First-principles data

Cu$_2$AuSn in P4/mmm was studied in GGA-PBEsol, where its enthalpy of formation equals -0.03 eV atom⁻¹. Pb2CoPO6 in Fm-3m was studied in LDA, where its cell volume per atom equals 10.5 A^3/atom. Within OFR2, Ca$_3$BiO$_6$ in R-3 is found to have an average DOS within approximately ±0.2 eV of the Fermi level of 1.275 states/eV per atom. Experimentally, Ba2CaMoO6 (Fm-3m) has a volume of 14.71 Å³/atom (diffraction). Ba$_2$CaMoO$_6$ in C2/m was studied in GGA-PBEsol, where its cell volume per atom equals 14.6 A^3/atom. Within r²SCAN, Ti3RuZn2 in P4/mmm (+2% uniaxial strain along [001]) is found to have a length of lattice vector a of 3.082 angstrom, a lattice parameter c of 9.515 angstrom, a mass density of 6.896 g/cc, an average nearest-neighbor distance of 2.684 angstrom, a d$_{min}$(Ru–first shell) of 2.654 angstrom and a d$_{max}$ from Ru to its first coordination shell of 2.654 angstrom. Within GGA-PBEsol, Cs$_2$MgSnTe$_4$ in I-42m is found to have a cell volume per atom of 37.9 A^3/atom. Within GGA-PBEsol, Sr4Au3Sb in I4/mmm (+2% biaxial strain in the (001) plane) is found to have a cell volume per atom of 28.6 A^3/atom. ordered Rb0.25K1.75O in Imm2, no. 44 was studied in HSE, where its calculated smallest direct gap equals 1.818 eV. KLuTe2 in R-3m was studied in BEEF-vdW, where its electron effective mass equals 0.49 m_e. Ca3W2N6 in I4/mmm (+2% biaxial strain in the (001) plane) was studied in SCAN, where its average DOS within approximately ±0.4 eV of the Fermi level equals 0.079 states/eV per atom. Li$_2$RhGa in F-43m (ε$_{biax}$ = -1.2% in the (001) plane) was studied in MACE-MPA-0 (machine-learned potential), where its strain energy per atom equals 1.064 meV atom⁻¹ and its avg. in-plane stress (+ = tension) equals -1.024 GPa. In the lab, Ag3In (Pm-3m) shows a volume of 17.79 Å³/atom (diffraction). L12 Ag$_3$In was studied in LDA, where its cell volume per atom equals 17.2 A^3/atom.